Simulation summary

- AlB6Si (Cmmm, orthorhombic): PBE mean atomic volume 10.7 A^3/atom
- CuLi5N2 (P6/mmm, hexagonal): HSE06 computed lowest direct bandgap 1.92 eV
- F12V5 (P2, monoclinic), transition: Curie: r2SCAN+U fit to orders magnon bandwidth W from a fit to the energies of magnetic configurations 120 meV
- AgF10LiTe2 (C2, monoclinic): DD-r2SCANH with spin-orbit coupling computed band gap Eg 8.14 eV
- F6TcV (R-3, rhombohedral), transition: Curie: r2SCAN+U fit to orders, Monte Carlo Curie temperature from exchange parameters fitted to energies of magnetic configurations 290 K
- LaNiBi (F-43m): HSE06 computed lowest direct bandgap 1.37 eV
- PbMo6Se6S2 (R-3): derived from a Pourbaix diagram (r2SCAN, with tabulated energies of ions and oxides) largest thermodynamic driving force for aqueous decomposition at pH 0 over the −0.2 to 0.2 V potential window, normalized per Mo atom 0.61 eV
- Li2MgO4Ti (P4_122, tetragonal): r²SCAN magnetic moment per atom 0.00 Bohr magnetons per atom
- FeNd2O5Ra (I4/mcm, tetragonal): r2SCAN+U calculated density 7.86 g cm⁻³, decomposition energy (negative if stable) 16 meV/atom
- Rb2PaTaSe6 (Fm-3m): r2SCAN+rVV10 mean atomic volume 29.5 A^3/atom
- Be2(PO4)F (C2/c): r²SCAN calculated density 2.39 g cm⁻³, decomposition energy (negative if stable) -3 meV/atom, cohesive energy per atom 5.74 eV per atom
- I5InSi (P2_1/m, monoclinic): r2SCAN+rVV10 calculated density 4.34 g cm⁻³, decomposition energy (negative if stable) 38 meV/atom, cohesive energy per atom 2.57 eV per atom
- CaI3Tl (Cmcm, orthorhombic): r2SCAN+rVV10 calculated density 5.33 g cm⁻³, decomposition energy (negative if stable) -2 meV/atom, cohesive energy per atom 3.19 eV per atom
- Cr3Li4O8 (F222, orthorhombic): r²SCAN ΔEf -2.19 eV per atom
- MnThBr6 (R3): r²SCAN (remark: the magnetic order is undecided) magnetic moment per atom 0.00 Bohr magnetons per atom
- Cl4O3S2 (P3m1, trigonal): r2SCAN+D4 calculated density 1.97 g cm⁻³
- Ac2NiMnO6 (P4/mmm): r2SCAN+U mean atomic volume 12.1 A^3/atom
- F6ReTl2 (Fm-3m, cubic): r2SCAN+rVV10 largest local moment 1.46 μ_B, μ0M 0.00 T, energy advantage of parallel spin alignment over the best alternative arrangement -1 meV per magnetic atom
- As2Li3Mg3P (P3m1, trigonal): r²SCAN magnetic moment per atom 0.00 Bohr magnetons per atom
- AlNaNi2O6 (P312, trigonal): r2SCAN+rVV10 calculated density 3.91 g cm⁻³, cohesive energy per atom 4.94 eV per atom
- CoHfP (Pnma, orthorhombic): PBE calculated density 10.89 g cm⁻³, cohesive energy per atom 6.09 eV per atom, density of states at the Fermi level 0.12 per eV per atom
- MoN2Cl4 (I4/m): r2SCAN+U+rVV10 mean atomic volume 22.4 A^3/atom
- AgF4 (R-3m): PBE calculated density 3.19 g cm⁻³, decomposition energy (negative if stable) 38 meV/atom, cohesive energy per atom 2.22 eV per atom, density of states at the Fermi level 0.89 per eV per atom
- Cs3Sb (Pm-3m, cubic): PBE mean atomic volume 110.3 A^3/atom
- LiBaP (P63/mmc): PBE mean atomic volume 25.6 A^3/atom
- AlO3Sc (C2/c, monoclinic): PBE magnetic moment per atom 0.00 Bohr magnetons per atom
- MgO4SiV (Pnma, orthorhombic): r²SCAN largest local moment 2.19 μ_B, μ0M 0.00 T, energy advantage of parallel spin alignment over the best alternative arrangement -148 meV per magnetic atom
- Cl5MnW (P-6, hexagonal): r2SCAN+U calculated density 3.26 g cm⁻³, decomposition energy (negative if stable) 68 meV/atom
- Fe4La3O12Sr (P2_1/m, monoclinic): r2SCAN+U (remark: the magnetic order is undecided) largest local moment 3.91 μ_B, μ0M 0.00 T, modulus of the electron spin polarization P(EF) 0.0 %, energy advantage of parallel spin alignment over the best alternative arrangement -96 meV per magnetic atom
- BaMgSb2Zn (I-4m2, tetragonal): r²SCAN ΔEf -0.78 eV per atom
- MnNiAl2 (I4/mmm): r²SCAN largest local moment 3.02 μ_B, μ0M 0.00 T, modulus of the electron spin polarization P(EF) 0.0 %, energy advantage of parallel spin alignment over the best alternative arrangement -125 meV per magnetic atom; vs experimental value: Ni0.5Mn0.5Al (alloy, Pm-3m): saturation moment per atom = 0.385 μB (4 K, vibrating sample magnetometry)
- tetragonal WO3 (P4/ncc): r2SCAN+rVV10 mean atomic volume 13.3 A^3/atom; vs experimental value: volume = 13.74 Å³/atom (diffraction)